Task: estimate the DFT (r2SCAN) result for the (31-2) surface plane of Fe4AlGe (C2/m).
Answer: E_vac − E_F 4.56 eV

Task: estimate the r2SCAN+rVV10 result for the (001) surface plane of Ta2Sn (I4/mmm).
Answer: E_vac − E_F 4.73 eV

Task: estimate the DFT (r2SCAN) result for the (122) surface of Ni3Sn2 (Pnma) (no spin).
Answer: E_vac − E_F 4.60 eV

Q: What does r2SCAN+rVV10 give for the (10-12) surface plane of TlHfTe2 (P-3m1)?
A: The E_vac − E_F is 3.80 eV.

Q: What does DFT (r2SCAN) give for the (10-10) surface plane of AlZr4N3 (P63/mmc)?
A: The E_vac − E_F is 3.08 eV.

Q: What does r2SCAN+rVV10 give for the (211) surface plane of Th2Hg (I4/mcm)?
A: The E_vac − E_F is 3.65 eV.

Task: estimate the DFT (r2SCAN) result for the (001) surface plane of HfVGe (I4/mmm).
Answer: E_vac − E_F 3.14 eV

Q: What does DFT (r2SCAN) give for the (100) surface of HfZrFe4 (F-43m)?
A: The E_vac − E_F is 3.87 eV.

Task: estimate the DFT (r2SCAN) result for the (010) surface plane of beryllium diboride (BeB2) (Cmcm).
Answer: E_vac − E_F 3.88 eV

Q: What does DFT (r2SCAN) give for the (231) surface plane of Co4Zn (I4/m)?
A: The E_vac − E_F is 4.66 eV.

Task: estimate the DFT (r2SCAN) result for the (010) surface plane of YInSn2 (Cmmm).
Answer: E_vac − E_F 4.38 eV

Q: What does DFT (r2SCAN) give for the (0001) surface of Hf9W4Co (P63/mmc) (no spin)?
A: The E_vac − E_F is 3.16 eV.

Task: estimate the DFT (r2SCAN) result for the (0001) surface plane of Y8TiN6 (R-3).
Answer: E_vac − E_F 3.89 eV

Experimentally, Cr3Te4 (C2/m) has a work function of 5.49 eV (film, 7 nm, synchrotron photoemission).
Q: What does DFT (r2SCAN) give for the (100) surface plane of monoclinic Cr3Te4?
A: The E_vac − E_F is 5.23 eV.

Task: estimate the DFT (r2SCAN) result for the (01-18) surface plane of Ti3Co4Cu (R-3m).
Answer: E_vac − E_F 4.40 eV

Task: estimate the DFT (r2SCAN) result for the (130) surface of Zr3PtC (Cmcm).
Answer: E_vac − E_F 3.78 eV